Calculated properties

cadmium aluminate (space group P2_1/m, monoclinic) by LDA -> electron effective mass 0.36 m0
Ag4Sn3Se8 (space group R-3m, rhombohedral), -0.8% biaxial strain in the (11-20) plane by MACE-MPA-0 (machine-learned potential) -> E_strained − E_unstrained -3.584 meV/atom, mean in-plane normal stress in the tension-positive convention -0.458 GPa
Sc4AsS4 (space group C2/m) by LDA -> V/N 19.1 Å³/atom
Ca2RhO4 (space group I4/mmm, tetragonal) by r²SCAN+SOC -> electronic DOS in a window of about ±0.2 eV centered on the Fermi energy 0.288 states/eV per atom, largest local magnetic moment (spin contribution) 0.639 Bohr magnetons, max. abs. orbital moment on a single atom 0.042 Bohr magnetons
RbMgAs (space group P4/nmm, tetragonal), on the lattice of RbMgSb by HSE06 -> computed energy band gap 1.17 eV
ZrNbCu2Sn4 (space group Cm, monoclinic) by BEEF-vdW (remark: doubtful: it includes the strain energy of another functional's geometry) -> relative energy vs. P4mm ordering -2.065 meV/atom
Al6N2P3As (space group P3m1, trigonal), at 8 GPa by r2SCAN -> a-axis lattice constant 3.547 Å, c-axis lattice parameter 17.67 Å, volumetric mass density 3.085 g/cm^3, mean nearest-neighbour distance 2.093 Å, shortest center-to-vertex distance in the P coordination polyhedron 2.238 Å, maximum distance from P to its first-shell neighbors 2.312 Å
Pd7Ni3 (space group C2/m, monoclinic) by r2SCAN -> V/N 13.9 Å³/atom
ScZr5Co6 (space group Immm, orthorhombic), spins ferromagnetic by mBEEF -> computed energy band gap 0.00 eV
ordered MnAl1.5Ga1.5 (space group C222, orthorhombic), -2.4% biaxial strain in the (001) plane by PBEsol (remark: doubtful) -> E_strained − E_unstrained 13.12 meV/atom
Ba2Cd4Si3GeO14 (space group Pm, monoclinic) by PBEsol -> V/N 16.0 Å³/atom
Cd2SnSe3S (space group Cm, monoclinic), +2.4% uniaxial strain along [001] by HSE06 -> computed E_g (direct) 2.169 eV, direction-averaged hole mass m_h (harmonic mean) 0.466 m0, E_strained − E_unstrained 1.549 meV/atom, uniaxial stress (+ tensile, − compressive) 0.856 GPa
PdNO2F6 (space group Cmmm) by LDA -> net magnetization 0.06 μB per atom
Si2SO3 (space group C2, monoclinic), C2 order with 38% unlike pairs by PBEsol -> V/N 16.1 Å³/atom
Hf3Mn2Ag (space group P4/mmm, tetragonal), at 15 GPa by LDA -> computed energy band gap 0.00 eV
lanthanum ferrite (space group Imma, orthorhombic) by PET-OMat-S (machine-learned potential) -> isotropic shear modulus μ (Hill approximation) 71.47 GPa, E_VRH 185.7 GPa, ν_VRH 0.299, polycrystalline longitudinal sound velocity 6.225 km s⁻¹, polycrystalline transverse sound velocity 3.332 km s⁻¹, elastic Debye temperature θ_D 477.1 K [observed: LaFeO3 (Pnma): Young's modulus 213 GPa (ceramic)]
MgZn4SSe4 (space group R3m, rhombohedral), +0.75% biaxial strain in the (10-10) plane by HSE06 -> computed energy band gap 2.51 eV
4H-tin disulfide (space group P6_3mc, hexagonal), +2% uniaxial strain along [11-20], other dimensions held by rev-vdW-DF2 -> computed energy band gap 0.86 eV [observed: unstrained SnS2 (4-layer polytype, P63mc): band gap 2.22 eV (optical absorption)]
IrPtGe2Si2 (space group R-3m, rhombohedral), +2.4% biaxial strain in the (0001) plane by r2SCAN -> V/N 16.9 Å³/atom
tin dioxide (space group P6_222, hexagonal) by PBEsol (remark: doubtful) -> direction-averaged hole mass m_h (harmonic mean) 6.705 m0
InScSe2 (space group P4/mmm, tetragonal) by revTPSS (remark: doubtful: it includes the strain energy of another functional's geometry) -> formation energy per atom -0.98 eV per atom
Sc2V3Fe (space group P6_3/mmc, hexagonal) by PBEsol -> electronic DOS in a window of about ±0.4 eV centered on the Fermi energy 1.550 states/eV per atom
Nb6FePd (space group Pm-3, cubic) by PET-OMat-S (machine-learned potential) -> isotropic shear modulus μ (Hill approximation) 65.03 GPa, E_VRH 174.9 GPa, C11 329.6 GPa, C12 116.2 GPa, C44 46.16 GPa, ν_VRH 0.344
Mg3ZnSe2Te2 (space group Pmm2, orthorhombic) by PBEsol -> V/N 28.4 Å³/atom